Q: What does HSEsol give for a neutral Si antisite on the Ga site in Y2GaSi2 (space group P4/mbm) (30 atoms per supercell)?
A: The near-Fermi-level density of states (DOS, window half-width ≈ 0.4 eV) is 0.306 states/eV per atom.

Q: What does PBEsol give for the (001) face of Ti6C2O (space group P42/mnm) (d_slab = 13.7 Å)?
A: The E_surf is 3.4 J m-2.

Q: What does r2SCAN give for the (100) face of YVGe (space group P4/nmm) (d_slab = 7.7 Å) (remark: doubtful)?
A: The E_surf is 1.7 J m-2.

Task: estimate the r2SCAN result for Se substituting for S in BaAgSF (space group P4/nmm) (substitution level 1/8).
Answer: theoretical max. energy gap near EF 1.878 eV and theoretical occupied-unoccupied gap 1.878 eV

Task: estimate the HISS result for Mn substituting for Mg in spinel Mg2SiO4 (substitution level 1/16).
Answer: theoretical max. energy gap near EF 5.890 eV, theoretical occupied-unoccupied gap 5.890 eV, total spin moment per cell 5 Bohr magnetons and largest single-site spin moment (m_max) 4.401 Bohr magnetons
Measurements on undoped Mg2SiO4 (forsterite, Pnma) find an optical gap of 7.5 eV (single crystal, onset of absorption, possibly excitonic, band gap may be higher, optical transmission).

Q: What does r2SCAN-L give for S substituting for N in Yb2CN2O2 (space group P-3m1) (substitution level 1/8)?
A: The near-Fermi-level density of states (DOS, window half-width ≈ 0.4 eV) is 0.297 states/eV per atom.

Task: estimate the HSE06+D3(BJ) result for ordered W0.4Mo0.6SSe (space group Cm).
Answer: theoretical max. energy gap near EF 1.457 eV and theoretical occupied-unoccupied gap 1.457 eV

Task: estimate the HSE06+D3(BJ) result for a free-standing 2D crystal of Ti2PSe2 (space group R-3m) (thickness of 3 layers).
Answer: theoretical band-gap energy 0.0 eV

Q: What does HSE06 give for the (110) surface of V2IrTe6 (space group C2/m) (7.7 Å film)?
A: The theoretical band-gap energy is 0.0 eV.

Task: estimate the r2SCAN result for the (100) face of Ca3Ag2 (space group P4/mbm) (d_slab = 12.0 Å).
Answer: average nearest-neighbor distance 2.992 Å, slab thickness between the outermost nuclei 10.63 Å and closest atom–atom distance 2.775 Å

Task: estimate the PBEsol result for a neutral Si-site vacancy (site 4 of 5) in GeSi5 (space group P63mc) (48-atom simulation cell, Ge-rich chemical potentials) (remark: doubtful: the cell, or its vacuum, may be too small for this result).
Answer: ΔEf 2.6 eV

Task: estimate the optPBE-vdW result for Na substituting for Sr (site 3 of 3) in delta-SrSiO3 (substitution level 1/6).
Answer: total spin moment per cell 0.999 Bohr magnetons and largest single-site spin moment (m_max) 0.161 Bohr magnetons

Q: What does PBEsol give for the (100) face of ErOs2Si2 (space group I4/mmm) (d_slab = 6.2 Å)?
A: The E_surf is 2.5 J m-2.

Task: estimate the r2SCAN result for ordered Hg0.25Mg0.125Cd0.625Te (space group Pm).
Answer: electron effective mass m* 0.06 m0

Q: What does r2SCAN give for the (010) surface of FePt3Ni4 (space group Immm) (9.4 Å film)?
A: The average nearest-neighbor distance is 2.536 Å, the slab thickness between the outermost nuclei is 7.694 Å and the closest atom–atom distance is 2.477 Å.

Q: What does PBEsol give for the (010) face of MnB4 (space group Pnnm) (d_slab = 10.7 Å) (remark: doubtful)?
A: The magnetization M is 0.1 μB/atom.

Task: estimate the r2SCAN result for Ni3Pt (space group P63/mmc).
Answer: stiffness matrix element C13 125.7 GPa, stiffness matrix element C33 351.2 GPa, stiffness matrix element C44 57.07 GPa, largest single-site spin moment (m_max) 0.875 Bohr magnetons, νH 0.330 and speed of sound (longitudinal, polycrystalline) 4.874 km/s

Q: What does PBEsol give for MgSc2Hf (space group P4/mmm)?
A: The near-Fermi-level density of states (DOS, window half-width ≈ 0.4 eV) is 1.080 states/eV per atom.

Task: estimate the GAM result for the (11-20) face of ordered Mg0.25Cd0.5Zn0.25S (space group R3m) (d_slab = 6.0 Å).
Answer: electron affinity 3.7 eV

Q: What does EAM (force field) give for the (100) surface of Ag5Cu2 (space group C2/m) (14.2 Å film)?
A: The E_surf is 1.1 J m-2.

Q: What does r2SCAN give for the (100) surface of MgCd4O5 (space group I-4) (15.7 Å film)?
A: The valence band maximum below the vacuum level is 5.8 eV.

Q: What does HSE06 give for the (010) surface of Zr2Mo3Si4 (space group P21/c) (13.4 Å film)?
A: The E_vac − EF is 3.6 eV.

Task: estimate the HSEsol result for W substituting for Al in Ti2AlC MAX phase (space group P63/mmc) (1 in 8).
Answer: near-Fermi-level density of states (DOS, window half-width ≈ 0.4 eV) 0.412 states/eV per atom

Q: What does PBEsol give for a neutral N interstitial in RuGa2Al6 (space group P31m) (27-atom cell, from the pure elements)?
A: The ΔEf is -0.5 eV.

Task: estimate the LDA result for a neutral Ni antisite on the Al site (next to 9 Al and 3 Ni) in NiCuAl2 (space group Cm) (36 atoms per supercell).
Answer: near-Fermi-level density of states (DOS, window half-width ≈ 0.4 eV) 0.558 states/eV per atom

Task: estimate the HSE06 result for InAl5N5As (space group Cm) (remark: doubtful).
Answer: theoretical band-gap energy 0.3 eV

Q: What does HSE06 give for a neutral Mg-on-V antisite in MgVRu2 (space group P4/mmm) (32-atom cell, from the pure elements) (remark: doubtful: it includes the strain energy of another functional's geometry)?
A: The ΔEf is 2.6 eV.

Q: What does HSEsol give for La4AgIn (space group P4/mmm)?
A: The near-Fermi-level density of states (DOS, window half-width ≈ 0.2 eV) is 0.944 states/eV per atom.

Task: estimate the PBEsol result for Ti3V3Pb2O (space group P1).
Answer: near-Fermi-level density of states (DOS, window half-width ≈ 0.4 eV) 0.771 states/eV per atom and alloy formation enthalpy from the P-3m1 parent compounds Ti6Pb2O and V6Pb2O -15.29 meV/atom

Q: What does LDA (VWN) give for a free-standing 2D crystal of PtS2 (space group P63mc) (thickness of 4 layers)?
A: The theoretical band-gap energy is 0.8 eV.
In experiments on PtS2 (P-3m1), the optical gap is 1.6 eV (nanostructure, 1 layer).

Task: estimate the r2SCAN+SOC result for the (010) surface of K2PdS2 (space group Cmc21) (5.7 Å film).
Answer: theoretical min. direct gap 1.720 eV

Task: estimate the HSE06 result for a neutral Ga-site vacancy (site 2 of 2) in HgGa2Se3Te (space group P1) (35 atoms per supercell).
Answer: theoretical max. energy gap near EF 1.043 eV, theoretical occupied-unoccupied gap 1.043 eV, total spin moment per cell 1 Bohr magnetons and largest single-site spin moment (m_max) 0.320 Bohr magnetons